Computed values

Q: What does HSE06 give for Mn2 Zr1 (Fd-3m, cubic)?
A: The net magnetization is 1.6 μB per atom.

Q: What does r2SCAN give for Fe3 Ge4 Mn1 Y2 (C222, orthorhombic)?
A: The net magnetization is 1.0 μB per atom.

Q: What does r2SCAN give for As1 Cu1 Eu1 (P4/nmm, tetragonal)?
A: The net magnetization is 2.3 μB per atom.
Experiment gives As1 Cu1 Eu1 (hexagonal BeZrSi-type, P63/mmc) a saturation moment per atom of 2.353 μB (single crystal, in a saturating field, 2 K, magnetometry).

Task: estimate the LDA+SOC result for VMn2Ge (P4/mmm) (+1.2% biaxial strain in the (100) plane).
Answer: net magnetization 0.2 μB per atom

Q: What does HSE06 give for Fe6 Ge1 Zn1 (P4/mmm, tetragonal) (remark: doubtful: it relaxed to a cell whose proportions differ from the given one's by over 8%)?
A: The net magnetization is 2.2 μB per atom.

Q: What does LDA give for Mn1 Ni2 Rh1 Se8 (C2/m, monoclinic) (remark: not the ground state)?
A: The net magnetization is 0.2 μB per atom.

Q: What does PBEsol give for Co1 Cu3 Ni1 (Fmm2, orthorhombic) (I4mm order)?
A: The net magnetization is 0.4 μB per atom.

Task: estimate the r²SCAN+rVV10 result for Re1 S3 Se1 Ti1 (R3m, rhombohedral).
Answer: net magnetization 0.1 μB per atom

Task: estimate the HSEsol result for CeBiTe (P4/nmm).
Answer: net magnetization 0.3 μB per atom

Task: estimate the PBEsol+SOC result for BaMn2Ge2 (I4/mmm) (spins alternating (100) planes).
Answer: net magnetization 0.0 μB per atom

Task: estimate the PBEsol result for TiVCr2N4 (Pm) (remark: doubtful: it relaxed to a cell whose proportions differ from the given one's by over 8%).
Answer: net magnetization 0.3 μB per atom

Task: estimate the N12 result for MgFe2Pd9 (I4/mmm) (I4/mmm order with 56% unlike pairs).
Answer: net magnetization 0.7 μB per atom